Calculated properties

* CHfSiW (space group R3m): PET-OMAD-S (machine-learned potential) (remark: without LO-TO splitting) ω_max(Γ) 655 cm^-1
* rock-salt AlN, under 10 GPa: MACE-MPA-0+D3(BJ) (machine-learned potential) atomic volume 7.8 A^3/atom; vs expt.: AlN (P63mc) at ambient pressure: volume = 10.43 Å³/atom (diffraction)
* PbSiC2 (space group P3m1), -1.5% biaxial strain in the (10-10) plane: PW91 atomic volume 14.3 A^3/atom
* simple cubic Sb: DFT-PBE (remark: doubtful) electronic density of states near the Fermi level (within about 0.2 eV) 0.517 states/eV per atom, energy per atom referenced to the R-3m structure 64.84 meV atom⁻¹
* Mo2Si8TaW (space group Pmmm), +1.5% (100) biaxial strain, out-of-plane dimension fixed: PET-OMat-S (machine-learned potential) strain-induced change in total energy 8.924 meV atom⁻¹, average in-plane stress (tensile positive) 6.678 GPa
* orthorhombic perovskite GeMgO3: DFT-PBEsol longest Mg bond length in the first coordination shell 2.101 Å
* ordered GaP0.5As0.5 (space group Cm), (010) biaxial strain, ε = +1.2%: GFN1-xTB (tight binding) strain-induced change in total energy 2.664 meV atom⁻¹, average in-plane stress (tensile positive) 1.429 GPa
* GeIn2O7Si (space group Cm), (010) biaxial strain, ε = -2.4%: DFT-PBE (remark: doubtful) directional harmonic mean hole mass ⟨1/m_h*⟩⁻¹ 3.550 mₑ
* HfSe4W (space group Pc): PET-MAD-S 1.6 (machine-learned potential) lowest q = 0 optical phonon frequency ν_opt (minus sign if imaginary) 47.63 cm^-1
* ordered Hf0.25Zr0.75Si (space group Pmm2): DFT-r2SCAN electronic density of states near the Fermi level (within about 0.2 eV) 0.370 states/eV per atom
* O2SnZn (space group P4mm): DFT (LDA) (remark: doubtful) directional harmonic mean hole mass ⟨1/m_h*⟩⁻¹ 1.046 mₑ
* HfO4Si (space group F-43m), -1.2% axial strain in the [111] direction: DFT-PBEsol (remark: without LO-TO splitting) ω_max(Γ) 1076 cm^-1; vs expt.: unstrained HfO4Si (I41/amd): highest zone-centre phonon = 1022 cm⁻¹ (powder, Raman spectroscopy)
* GaO3Ti (space group R3c): DFT-PBE electronic density of states near the Fermi level (within about 0.2 eV) 0.543 states/eV per atom, degree of spin polarisation around E_F 98.79 %, highest spin magnetic moment among all atomic sites 0.870 μ_B
* ordered Si0.5Ge0.5 (space group P6_3/mmc): RPBE (remark: doubtful) electronic density of states near the Fermi level (within about 0.2 eV) 0.352 states/eV per atom
* MgS2SeZn2 (space group P3m1), (0001) biaxial strain, ε = -3%: vdW-DF-C09 atomic volume 21.2 A^3/atom
* AuBr2ClCs (space group Cm): DFT-PBEsol minimum first-shell distance around Cs 3.774 Å, longest Cs bond length in the first coordination shell 3.880 Å
* β-Ga2O3 (space group C2/m), +2.4% (001) biaxial strain, out-of-plane dimension fixed: MACE-MPA-0+D3(BJ) (machine-learned potential) strain-induced change in total energy 13.77 meV atom⁻¹, average in-plane stress (tensile positive) 8.159 GPa
* PbCuO2 (space group P4/nmm), +1.6% biaxial strain in the (001) plane: SCAN electronic density of states near the Fermi level (within about 0.2 eV) 0.250 states/eV per atom
* GeP, nanosheet: HSE06@PBE E_vac − E_VBM 5.98 eV
* In3GaN4 (space group Cm): HSE06@PBE calculated minimum direct band gap 1.064 eV
* BaTiO3 (space group Amm2): DFT (LDA) relative permittivity ε_r (electronic contribution, averaged over directions) 6.133, mean long-wavelength refractive index 2.477; vs expt.: refractive index = 2.395 (orthorhombic, at 589 nm, least principal value); BaTiO3 (P4mm): electronic permittivity = 5.4
* AlBi2FeO6 (space group R-3), (0001) biaxial strain, ε = -2%: DFT-r2SCAN highest spin magnetic moment among all atomic sites 4.112 μ_B
* ordered CuIn0.5Ga0.5Se2 (space group I-4): DFT-PBE lattice parameter along the a axis 5.775 Å, lattice constant c 11.56 Å, D_calc 5.404 g cm⁻³, average nearest-neighbor distance 2.471 Å, minimum first-shell distance around Se 2.438 Å, longest Se bond length in the first coordination shell 2.641 Å
* Br6CeCs3 (space group Fm-3m), under 1.5 GPa: DFT-r2SCAN total magnetic moment per atom 0.10 μ_B/atom